How well do first-principles methods describe Na7Al3O8 (P-1)?

Volume. In the lab it is 12.83 Å³/atom (diffraction). Calculations give 12.72 Å³/atom with DFT (r2SCAN) and 12.58 Å³/atom with r2SCAN+rVV10.